First-principles data

[r2SCAN meta-GGA] La6N2O2SeS3 (Cm): calculated band gap Eg = 2.3 eV
[r2SCAN meta-GGA] Cd3Zn2Se2Te3 (R3m): volumetric mass density = 5.580 g/cc, average nearest-neighbor distance ⟨dNN⟩ = 2.664 Å, lattice parameter a = 4.383 Å, lattice parameter c = 54.12 Å, average of the 4 shortest interatomic distances from the Zn site = 2.641 Å
[HSE06 hybrid DFT] cubic K₂AgRhF₆ (Fm-3m, #225): calculated band gap Eg = 3.7 eV
[SOGGA] PbV2O6 (P-31m): heat of formation = -2.1 eV atom⁻¹; vs measured: PbV2O6 (Pnma): formation enthalpy = -2.121 eV/atom (room-temperature solution calorimetry)
[r2SCAN meta-GGA] tetragonal PdNi₂Al (P4/mmm, #123), pressure: 5 GPa: volumetric strain = -2.422 %
[HSE06 hybrid DFT] RbNaAg2Se2 (P-3m1): calculated direct band gap = 0.945 eV
[HSE06 hybrid DFT] orthorhombic V₄WRu (Cmmm, #65): density of electronic states g(E) within roughly 0.2 eV on either side of the Fermi level = 0.383 states/eV per atom
[WC] rhombohedral YScIn₂N₄ (R-3m, #166) (remark: doubtful: it includes the strain energy of another functional's geometry): heat of formation = -0.9 eV atom⁻¹
[GGA-PBEsol] tetragonal Ca₄GeAs (P4/mmm, #123): bulk resistivity × MFP, basal plane = 33.09 10⁻¹⁶ Ω m², ρ0λ along c = 25.30 10⁻¹⁶ Ω m², Hill-averaged Poisson ratio = 0.247, longitudinal sound speed in the polycrystalline material = 4.984 km s⁻¹, polycrystalline shear wave velocity = 2.890 km s⁻¹, Debye temperature (elastic) = 311.9 K
[r2SCAN meta-GGA] orthorhombic ordered Ga₀.₅Al₀.₅As (Pmm2, #25): volume = 23 Å³/atom
[HSE06 hybrid DFT] SnSi2Ge3 (Imm2): heat of formation = 0.0 eV atom⁻¹
[r2SCAN+rVV10] CuCd2InSe4 (Cm), -1% biaxial strain in the (010) plane: volume = 26 Å³/atom